DFT results

| compound | space group | system | experimental value | functional | remark | result |
|---|---|---|---|---|---|---|
| gamma-GaSe | R3m | free-standing 2D crystal, 2 monolayers | GaSe (P-6m2): ionisation energy 5.4 eV (ultraviolet photoemission in ultrahigh vacuum) | vdW-DF-cx | - | ionization potential 5.39 eV |
| Cs$_3$BiAs$_2$F$_{18}$ | P$\bar{3}$ | - | - | PBEsol+D3(BJ) | doubtful | mean electron mass 3.08 electron masses |
| Cs$_4$PbCl$_6$ | R$\bar{3}$c | - | - | DFT-PBE | - | volume 40.1 Å³ per atom |
| ordered RuGe$_{0.5}$Si$_{0.5}$ | P2$_1$ | - | - | DFT-PBE | - | energy of formation -0.43 eV per atom |
| Sc$_2$Pt$_3$Si$_2$(0 1 0) surface | Pbam | 8.7-Å-thick slab | - | DFT-PBE | - | surface energy 1.78 J/m² |
| Ru | - | film with its surfaces parallel to the (10$\bar{1}$0) planes, thickness ~7 Å, Pt replacing the outermost Ru atoms | - | PW91 | doubtful | density of states within about 0.2 eV of the Fermi level 1.196 states/eV per atom |
| PbGeO$_4$ | Cmmm | - | - | DFT-PBE | - | calculated band gap 0.00 eV |
| TaSnSe$_4$ | P$\bar{3}$m1 | - | - | DFT-PBE | - | density of states within about 0.4 eV of the Fermi level 0.316 states/eV per atom |
| SnGeSi | Ima2 | - | - | DFT-PBEsol | - | lattice constant a 4.113 Å; lattice constant b 5.893 Å; lattice constant c 12.50 Å; density 4.811 g/cm³; mean distance to the nearest neighbour 2.472 Å; shortest distance between two atoms other than H 2.412 Å |
| NbAs(1 1 0) surface | I4$_1$md | 4.9-Å-thick slab | - | optB88-vdW | doubtful: it includes the strain energy of another functional's geometry | surface energy 1.55 J/m² |
| TaW | - | film with its surfaces parallel to the (100) planes, ≈11-Å-thick layer | - | DFT-PBE | - | density of states within about 0.2 eV of the Fermi level 0.950 states/eV per atom |
| CoCl$_2$ | P$\bar{3}$m1 | free-standing 2D crystal, 3 monolayers | - | revPBE | - | largest spin moment on one atom 2.465 μB |